Computed values

1. MoN (P6_3/mmc), pressure: 6 GPa: r²SCAN volume per atom 9.8 Å³/atom [measured: MoN (P63mc) at ambient pressure: volume 10.01 Å³/atom (diffraction)]
2. GaAl3P3Sb (Amm2): MACE-MPA-0 (machine-learned potential) formation enthalpy -0.43 eV per atom
3. Bi2Sb2SSeTe4 (Cm), +2% uniaxial strain along [001], other dimensions held: r2SCAN+D3(BJ) mean distance to the closest neighbouring atom 2.914 angstrom, minimum first-shell distance around S 2.582 angstrom, d_max from S to its first coordination shell 2.833 angstrom
4. In4GaAs3Sb2 (Cm): HISS+SOC computed energy gap 0.22 eV
5. CaCdF4 (I4_1/amd): AK13 (remark: doubtful) m_h* (harmonic average over directions) 3.574 m_0
6. Ti2Ru3Al (P4/mmm), +1.2% equibiaxial strain in (001): SevenNet-l3i5 (machine-learned potential) volume per atom 14.5 Å³/atom
7. scheelite CaWO4, pressure: 3 GPa: GGA-PBEsol (remark: without LO-TO splitting) highest optical phonon frequency at Γ 913 cm^-1 [measured: CaWO4 (scheelite, I41/a) at ambient pressure: highest zone-centre phonon 912 cm⁻¹ (single crystal, Raman, Ag mode)]
8. Co3Si (Pm-3m): GGA-PBEsol formation enthalpy -0.32 eV per atom
9. L12 CrPt3 (Pm-3m): BEEF-vdW volume per atom 15.3 Å³/atom [measured: volume 14.52 Å³/atom (diffraction)]
10. Cs2KYCl6 (Fm-3m): r²SCAN formation enthalpy -2.49 eV per atom
11. Au2Al2SSe3 (C2): r²SCAN volume per atom 23.6 Å³/atom
12. Hf2PtSSe5 (P3m1), pressure: 4 GPa: rev-vdW-DF2 lowest zone-centre optic mode frequency (negative when imaginary) 30.80 cm^-1
13. Mg3Hg5S5Te3 (P3m1): HSE computed energy gap 0.00 eV
14. antiperovskite Ti3InN, +2% equibiaxial strain in (001): DFT-LDA lowest zone-centre optic mode frequency (negative when imaginary) 163.2 cm^-1
15. NbCo4Al (F-43m): HSE volume per atom 11.7 Å³/atom
16. CsRb3H4Se4 (P1), -1% strain applied along the [100] axis: GGA-PBEsol computed energy gap 2.53 eV